Calculated properties

Q: What does rVV10 give for C3H12AlN (R3m)?
A: The enthalpy of formation is -0.16 eV per atom.

Q: What does r2SCAN give for AlAu$_2$ (C2/c)?
A: The mean distance d$_{avg}$ of the 12 nearest atoms from the Au site is 2.929 Å.

Task: estimate the HSE06 result for AgNi2IO6 (R3) (remark: not the ground state).
Answer: cell volume per atom 11.6 Å3/atom

As measured, GaIr (Pm-3m) has a formation enthalpy of -86.6 kJ/mol (298 K, direct synthesis calorimetry).
Q: What does r2SCAN give for GaIr (R$\bar{3}$m)?
A: The enthalpy of formation is -0.30 eV per atom.

Q: What does PBEsol give for Sn$_2$Zn$_2$Ag$_4$SOTe$_6$ (Cm)?
A: The enthalpy of formation is -0.23 eV per atom.

Q: What does r2SCAN give for CuIrS$_4$ (P2/m)?
A: The bulk elastic modulus is 67 GPa.

Q: What does PBEsol give for ScGa3Al3Sb7 (R3m)?
A: The orientationally averaged effective hole mass (harmonic average) is 0.160 m_e.

Q: What does PET-OMAD-S+D3(BJ) (machine-learned potential) give for CClN (I4mm) (under 4 GPa pressure)?
A: The lowest q = 0 optical phonon frequency ν$_{opt}$ (minus sign if imaginary) is 196.9 cm⁻¹.

Task: estimate the r2SCAN result for Sn$_6$CuAu$_3$Ni$_2$ (P$\bar{3}$1c) (under 4 GPa pressure).
Answer: ΔV/V -3.461 %

Q: What does SCAN give for NiRb$_3$O$_2$ (P4$_2$/mnm) (nonmagnetic calculation) (remark: doubtful: it includes the strain energy of another functional's geometry)?
A: The energy with respect to the ferromagnetically initialized state is 653.0 meV per Ni atom.

Q: What does optB86b-vdW give for InBi$_3$S$_6$ (R3m) (remark: doubtful: it includes the strain energy of another functional's geometry)?
A: The enthalpy of formation is -0.53 eV per atom.

Q: What does SevenNet-l3i5+D3(BJ) (machine-learned potential) give for H$_2$GaCl$_5$ (P1)?
A: The cell volume per atom is 23.9 Å3/atom.